| Formula | Space group | System | Method | Remark | Result | lab value |
|---|---|---|---|---|---|---|
| orthorhombic HgAu2Pt | #35 | - | HISS | - | volume 17.6 Å3/atom | - |
| A15 AuV3 | - | biaxially strained by -1.6% in the (110) plane | GGA-PBEsol | - | volume 13.7 Å3/atom | unstrained AuV3 (Pm-3m): volume = 15.57 Å³/atom (diffraction) |
| hexagonal Ga2Mn | #191 | - | HSE | doubtful: the cell is unstable against strain in DFT | single-crystal elastic constant C11 44.31 GPa; single-crystal elastic constant C12 104.4 GPa; single-crystal elastic constant C13 40.38 GPa; single-crystal elastic constant C33 95.23 GPa; single-crystal elastic constant C44 1.71 GPa | - |
| tetragonal Pt2ZrSr | #123 | - | PET-OMat-S (machine-learned potential) | without LO-TO splitting | highest-frequency Γ mode without LO–TO splitting 181 cm^-1 | - |
| SrSc2O4 | Ama2 | +0.5% biaxial strain in the (010) plane | MACE-MPA-0 (machine-learned potential) | - | volume 17.8 Å3/atom | - |
| cubic RuZrTe | #216 | - | DSH | - | theoretical minimum direct energy gap 1.526 eV | - |
| trigonal PbK2Cl6 | #164 | - | PET-OMat-S (machine-learned potential) | without LO-TO splitting | highest-frequency Γ mode without LO–TO splitting 252 cm^-1 | - |
| cubic SnLa3O | #221 | - | AM05 | - | lowest zone-center optical phonon frequency (negative if imaginary) 94.87 cm^-1 | - |